DFT results

Within GGA-PBEsol, Ca3W2N6 (space group I4/mmm) (-1.2% isotropic strain within the (001) plane) is found to have a computed E_gap of 0.00 eV.

In experiments on Mg3NSb (Pm-3m), the smallest direct gap is 1.3 eV (film, 295 K, optical absorption onset). Mg3NSb (space group Pm-3m) (on the lattice of Mg3NBi) was studied in PBEsol0, where its computed E_gap equals 1.97 eV.

Sr4As (space group Pm-3m) was studied in HSE06, where its computed E_gap equals 0.00 eV.

Ge3O4 (space group P21/c) was studied in r²SCAN+rVV10, where its computed E_gap equals 2.69 eV.

Ba4P2O (space group Cmce) (-1% isotropic strain within the (001) plane) was studied in HSE06, where its computed E_gap equals 1.65 eV.

Within r²SCAN, ScRh3B2 (space group P6/mmm) is found to have a computed E_gap of 0.00 eV.

Within optB86b-vdW, B2AsP (space group Cm) is found to have a computed E_gap of 1.06 eV.

InAlB2P4 (space group Pmm2) was studied in HSE06, where its computed E_gap equals 1.07 eV.

TaV2W3C3 (space group P3m1) was studied in GGA-PBEsol, where its computed E_gap equals 0.00 eV.

Experiment gives unstrained MoTe2 (2H, P63/mmc) a band gap of 1.0 eV. 2H-MoTe2 (space group P63/mmc) (+2% biaxial strain in the (0001) plane) was studied in r²SCAN+rVV10, where its computed E_gap equals 0.65 eV.

Y2Ir2In (space group Immm) was studied in HSE06, where its computed E_gap equals 0.00 eV.

ScLaPt2Al2 (space group P-3m1) (pressure: 12 GPa) was studied in WC, where its computed E_gap equals 0.00 eV.

Within r²SCAN, InAl3P2Sb2 (space group Cm) (applied [010]–[001] shear of +1.5%) is found to have a computed E_gap of 1.05 eV.

Within HSE06+D3(BJ), InSbTe3 (space group Cmc21) is found to have a computed E_gap of 0.28 eV.

Within PBE0, ScTaO4 (space group I41/a) is found to have a computed E_gap of 6.27 eV.

HfSn2 (space group I4/mmm) was studied in HISS, where its computed E_gap equals 0.00 eV.

V2Nb5 (space group R-3m) was studied in HSE06, where its computed E_gap equals 0.00 eV.

InAl2As2Bi (space group Pm) was studied in rSCAN, where its computed E_gap equals 0.00 eV.

Within r²SCAN, MgSc2ZrN4 (space group I-42m) is found to have a computed E_gap of 2.79 eV.

Within HSE06, Rb2HfBr6 (space group Fm-3m) (using the Rb2HfCl6 cell parameters) is found to have a computed E_gap of 4.18 eV.

AlBPSb (space group P3m1) was studied in HSE06, where its computed E_gap equals 1.26 eV.

Experimentally, Zn4InGaO7 (amorphous) has an optical gap of 2.85 eV (298 K, nominal target composition, film Zn content differs, Tauc plot). Within HSE06, Zn4InGaO7 (space group P63/mmc) (-1.2% isotropic strain within the (11-20) plane) is found to have a computed E_gap of 2.81 eV.

HgZn7S6Te2 (space group P3m1) (+2% biaxial strain in the (0001) plane) was studied in r²SCAN, where its computed E_gap equals 0.54 eV.

KTlO2 (space group P-3m1) was studied in HSE06, where its computed E_gap equals 2.10 eV.